Within HSE06 hybrid DFT, Cs2GeF6 (Fm-3m, cubic) is found to have an average volume per atom of 21.1 Å³/atom. Measurements on Cs2GeF6 (Fm-3m) find a volume of 20.18 Å³/atom (diffraction). Within DFT (PBEsol), ZrCuP (Pnma, orthorhombic) is found to have an average volume per atom of 14.5 Å³/atom. CaSiF6 (R-3, rhombohedral) was studied in r2SCAN+U, where its average volume per atom equals 13.5 Å³/atom. Within r2SCAN meta-GGA, RbPdH2 (P4/mmm, tetragonal) is found to have an average volume per atom of 15.4 Å³/atom. Pt5ZnAs (P4/mmm) was studied in r2SCAN meta-GGA, where its average volume per atom equals 15.7 Å³/atom. CaY2Co2 (P-6m2, hexagonal) was studied in r2SCAN meta-GGA, where its average volume per atom equals 27.1 Å³/atom. Within r2SCAN+D4, ScOI (Pmmn, orthorhombic) is found to have an average volume per atom of 23.2 Å³/atom. Within r2SCAN meta-GGA, TiNbB4 (Pmmm, orthorhombic) is found to have an average volume per atom of 8.9 Å³/atom.